| crystal | symmetry | method | estimated Ce³⁺ 5d→4f emission energy [eV] |
|---|---|---|---|
| LuLiO2 | No. 141 | an estimate of Ce³⁺'s light (PBEsol ΔSCF and a learned potential's force constants, scaled to measurement) | 2.82 |